First-principles data

| Formula | Symmetry | System | expt. | Functional | Remark | Result |
|---|---|---|---|---|---|---|
| Fe7Ni | Fm-3m | - | - | HSE06 hybrid DFT | not the ground state | ΔHf 0.03 eV/atom |
| Ce2Au2O2TeS | Imma | - | - | MACE-MPA-0 (machine-learned potential) | - | ΔHf -1.85 eV/atom |
| PbH4 | C2/c | at 2 gigapascals | - | evGW@r²SCAN | - | calculated electronic band gap 6.05 eV |
| MgLa2CoO6 | R-3 | +1.6% [0001] uniaxial strain | - | optB86b-vdW | - | total magnetic moment per atom 0.10 μB per atom |
| Cd3Sn4GeO8 | Pm | at 3 gigapascals | - | rev-vdW-DF2 | - | volume 16.3 Å³ per atom |
| Cu2ZnSiS4 | Pmn21 | +0.75% uniaxial strain along [001] | unstrained Cu2ZnSiS4 (Pmn21): volume 18.26 Å³/atom (296 K, diffraction) | DFT (PBEsol) | - | volume 17.6 Å³ per atom |
| UGa2 | P6/mmm | - | volume 20.52 Å³/atom (diffraction) | PET-OMat-S (machine-learned potential) | doubtful: the cell's symmetry or starting geometry may have kept it from a lower structure | volume 19.0 Å³ per atom |
| Sr3WS6 | C2/m | - | - | r2SCAN meta-GGA | - | ΔHf -1.52 eV/atom |
| ordered Ba0.8Ca0.2Te | R-3m | (0001) biaxial strain, ε = -1.5% | - | HSE06 hybrid DFT | - | calculated min. direct gap 2.708 eV; strain energy per atom 3.160 meV atom⁻¹; average in-plane stress (tensile positive) -0.748 GPa |
| POF | P21 | +3.6% [001] uniaxial strain | - | PET-MAD-S 1.6+D3(BJ) (machine-learned potential) | - | volume 15.4 Å³ per atom |
| MgMoF6 | P-31c | - | - | DFT (PBEsol) | - | volume 13.0 Å³ per atom |
| Ti2Fe2Rh2AlGa | P-4m2 | - | - | PBEsol+DMFT | - | calculated electronic band gap 0.00 eV |
| AuS | C2/m | - | - | r²SCAN+D3(BJ) | - | shortest Au–X distance (X any atom) 2.296 angstrom |
| HfCr2In | P4/mmm | - | - | PBEsol+DMFT | not the ground state | long-time d-shell moment in the paramagnet (maximum over sites) 2.816 μB; largest instantaneous d-shell moment m_inst 3.265 μB |
| Ni4Pt5Cu | P4/mmm | - | - | DFT (PBEsol) | - | total magnetic moment per atom 0.44 μB per atom |
| HfTiNi2Si2 | Amm2 | - | - | optB86b-vdW | - | density of states within about 0.2 eV of the Fermi energy 0.578 states/eV per atom |